Within optPBE-vdW, tetragonal Ba₄CuZn in P4/mmm is found to have a ΔHf of -0.13 eV per atom.
rhombohedral CaZrO₃ in R3c was studied in DFT (PBEsol), where its ΔHf equals -3.37 eV per atom. Experimentally, CaZrO3 (Pnma) has a formation enthalpy of -1767 kJ/mol (298 K, Kubaschewski's thermochemical tables).
Within RPA@r2SCAN, rhombohedral TaTe₂H in R3m is found to have a ΔHf of -0.46 eV per atom.
Within DFT (PBEsol), Ti2Au in I4/mmm is found to have a ΔHf of -0.37 eV per atom.
orthorhombic RuPt₃ in Cmmm was studied in BEEF-vdW, where its ΔHf equals 0.07 eV per atom.
Within MACE-MPA-0 (machine-learned potential), tetragonal ScTiPt₄Al₂ in P4/mmm (remark: doubtful: it relaxed to a cell whose proportions differ from the given one's by over 8%) is found to have a ΔHf of -1.07 eV per atom.
SC16 GaAs was studied in DFT (PBEsol), where its ΔHf equals -0.20 eV per atom. In experiments on GaAs (F-43m), the formation enthalpy is -71 kJ/mol (298 K).
Within r2SCAN meta-GGA, trigonal CaMg₅P₄ in P3̄m1 is found to have a ΔHf of -0.96 eV per atom.
Within DFT (PBEsol), hexagonal SrPd₂Al₃ in P6/mmm is found to have a ΔHf of -0.69 eV per atom.
Within SevenNet-l3i5 (machine-learned potential), rhombohedral Ti₂Co₃Cu in R3̄m is found to have a ΔHf of -0.25 eV per atom.
rhombohedral Cs₂Na₂HgSb₂ in R3̄m was studied in r2SCAN meta-GGA, where its ΔHf equals -0.47 eV per atom.
Within r2SCAN+D3(BJ), tetragonal AgAuCaGeTe₄ in I4̄ (remark: doubtful: it includes the strain energy of another functional's geometry) is found to have a ΔHf of -0.38 eV per atom.
tetragonal Eu₁₀MgCd in I4/mmm was studied in r2SCAN meta-GGA, where its ΔHf equals -0.10 eV per atom.
NaBeSb in P-6m2 was studied in DFT (PBEsol), where its ΔHf equals -0.14 eV per atom.
Within PET-OMat-S (machine-learned potential), tetragonal AlPtNiZn in I4̄m2 is found to have a ΔHf of -0.64 eV per atom.
rhombohedral Ta₂GaB in R3m was studied in AM05 (remark: doubtful: it includes the strain energy of another functional's geometry), where its ΔHf equals -0.49 eV per atom.